First-principles data

Calculations on TaCrC2 [R-3m] with DFT (PBEsol) yield a mass density of 10.92 g cm⁻³, an average nearest-neighbor distance ⟨d$_{NN}$⟩ of 2.116 Å, a lattice parameter a of 3.075 Å, a cell parameter along the c axis of 14.32 Å and an average Cr-site bond length (6 nearest neighbors) of 2.091 Å.
Calculations on ordered K$_{0.5}$Li$_{0.5}$NbO$_{3}$ [R3] with DFT (PBE) yield a volume of 15.6 Å3/atom.
With DFT (PBEsol), we obtain for ordered Al$_{0.5}$In$_{0.5}$CuO$_{2}$ [P$\bar{3}$m1] an electron effective mass of 0.54 m₀.
With HSE06@PBE, we obtain for ordered WS$_{1.5}$Se$_{0.5}$ [P$\bar{3}$m1] a calculated E$_{gap}$ of 1.12 eV.
Calculations on sodium nitrite [Imm2] (uniaxial strain ∥ [010]: -1%) with PBE+D3 yield a calculated minimum direct band gap of 2.629 eV. Experiment gives unstrained NaNO2 (Imm2) an optical gap of 3.14 eV (293.15 K, optical absorption edge).
Calculations on the lanthanum nickel zinc oxide La$_{2}$NiZnO$_{6}$ [R$\bar{3}$] with DFT-LDA yield a volume of 11.1 Å3/atom.
Calculations on silver tantalate [R$\bar{3}$c] (uniaxial strain ∥ [0001]: -0.75%) with DFT (PBEsol) yield a volume of 11.9 Å3/atom. Experimentally, unstrained AgTaO3 (R3c) has a volume of 12.10 Å³/atom (diffraction).
With DFT (PBEsol), we obtain for ordered Ti$_{0.5}$Zr$_{0.5}$O$_{2}$ [I4$_{1}$/a] a mass density of 5.288 g cm⁻³, an average nearest-neighbor distance ⟨d$_{NN}$⟩ of 1.895 Å, a lattice parameter a of 4.949 Å, a cell parameter along the c axis of 10.41 Å and a closest interatomic contact involving titanium of 1.846 Å. In the lab, Ti0.5Zr0.5O2 (orthorhombic, Pbcn) shows a density of 5.15 g/cm³ (theoretical density from unit cell).
Calculations on Li4ScNbN4 [P2/m] with PET-MAD-S 1.6 (machine-learned potential) yield a volume of 9.5 Å3/atom.
With revPBE, we obtain for ordered AlP$_{0.25}$As$_{0.75}$ [Pmm2] an electron effective mass of 0.30 m₀.
With HSE06 hybrid DFT, we obtain for 1T-HfSe2 [P-3m1] a calculated minimum direct band gap of 2.150 eV. Experiment gives HfSe2 (P-3m1) a smallest direct gap of 2.02 eV (1T, reflectivity).
Calculations on Sr3Hf3Al16 [C2/m] (-3% biaxial strain in the (001) plane) with DFT (PBE) (remark: doubtful) yield an elastic strain energy of 17.12 meV atom⁻¹.
With PET-OMAD-S (machine-learned potential), we obtain for TaLi$_{2}$PO$_{6}$ [P4/m] (remark: without LO-TO splitting) an ω$_{max}$(Γ) of 950 cm⁻¹.
Calculations on the magnesium lanthanum yttrium oxide MgLaYO$_{4}$ [I4mm] with MACE-MPA-0 (machine-learned potential) yield a frequency of the lowest Γ-point optical mode (negative values denote imaginary frequencies) of -98.87 cm⁻¹.
Calculations on the lutetium cobalt boride LuCo$_{3}$B$_{2}$ [P6/mmm] with DFT (PBEsol) yield an electronic DOS in a window of about ±0.2 eV centered on the Fermi energy of 0.554 states/eV per atom.
Calculations on CoPtNi6 [P4/mmm] with PET-OMat-S (machine-learned potential) (remark: without LO-TO splitting) yield an ω$_{max}$(Γ) of 270 cm⁻¹.
Calculations on ZrSc$_{2}$As$_{2}$Se$_{2}$ [Pmmm] ((001) biaxial strain, ε = +2%) with DFT-LDA yield a lattice parameter a of 5.387 Å, a b-axis length of 5.399 Å, a cell parameter along the c axis of 5.282 Å, a mass density of 5.285 g cm⁻³, an average nearest-neighbor distance ⟨d$_{NN}$⟩ of 2.648 Å and a d$_{min}$(Sc–first shell) of 2.641 Å.
Calculations on Ti3Al [I4/mmm] with DFT (PBEsol) yield a formation energy from the elements of -0.26 eV atom⁻¹. In the lab, Ti3Al (ε) shows a formation enthalpy of -110 kJ/mol.
With DFT-LDA, we obtain for the iron nickel boride FeNiB [Ima2] ([010] axis strained by +2.4%, remaining dimensions unchanged) a magnetic moment of 0.80 μB/atom.
With DFT-LDA, we obtain for Zn3GaN [Pm-3m] (remark: doubtful: it includes the strain energy of another functional's geometry) a formation energy from the elements of 0.31 eV atom⁻¹.
Calculations on the tantalum niobium carbide Ta$_{5}$NbC$_{6}$ [P$\bar{6}$] with MACE-MPA-0 (machine-learned potential) yield a volume of 12.3 Å3/atom.
With DFT (PBE), we obtain for HfGeTi$_{2}$O$_{8}$ [P2] a calculated minimum direct band gap of 2.774 eV.
Calculations on TiCoGe [P-62m] (+1.6% biaxial strain in the (0001) plane) with DFT (PBEsol) yield a magnetic moment of 0.14 μB/atom.
Calculations on lanthanum orthoniobate [P$\bar{4}$m2] with DFT (PBEsol) yield a formation energy from the elements of -2.88 eV atom⁻¹.
Calculations on zinc metasilicate [Cm] with DFT (PBEsol) yield a volume of 9.9 Å3/atom. When ZnSiO3 (C2/c) is measured, the volume is 11.05 Å³/atom (diffraction).
With SCAN, we obtain for B$_{2}$NAs [P$\bar{4}$m2] (uniaxial strain ∥ [001]: -0.5%) (remark: doubtful: so small a gap may close between the k-points) a calculated E$_{gap}$ of 0.07 eV.
With GW (G₀W₀@PBE), we obtain for lithium metathioborate [R3m] a calculated minimum direct band gap of 2.315 eV.
Calculations on bcc tantalum metal (under an applied pressure of 2 GPa) with EAM (force field) yield a compression modulus of 201 GPa. Experimentally, Ta (bcc, Im-3m) at ambient pressure has a bulk modulus of 196 GPa.
Calculations on beta-Sn [I41/amd] (-2.4% uniaxial strain along [110], other dimensions held) with DFT (PBE) yield an electronic DOS in a window of about ±0.2 eV centered on the Fermi energy of 0.486 states/eV per atom, a Fermi velocity averaged over the Fermi surface of 12.53 10⁵ m/s, an elastic strain energy of 4.228 meV atom⁻¹ and a uniaxial stress (tension positive) of -2.121 GPa.
With PET-OMAD-S (machine-learned potential), we obtain for digallium triselenide [P6$_{1}$22] a volume of 24.6 Å3/atom. In experiments on Ga2Se3 (Cc), the volume is 24.56 Å³/atom (diffraction).
With DFT (PBE), we obtain for the barium bismuth tantalum oxide Ba$_{2}$BiTaO$_{6}$ [Pmm2] ((001) biaxial strain, ε = +1.5%) a lattice parameter a of 4.140 Å, a b-axis length of 8.162 Å, a cell parameter along the c axis of 5.436 Å, a mass density of 6.876 g cm⁻³, an average nearest-neighbor distance ⟨d$_{NN}$⟩ of 2.139 Å and a d$_{min}$(Bi–first shell) of 2.188 Å.
Calculations on CsBrF [I4/mmm] ((001) biaxial strain, ε = +0.75%) with DFT (PBEsol) (remark: doubtful) yield a harmonic average of the effective mass of holes over crystal directions of 2.830 m₀.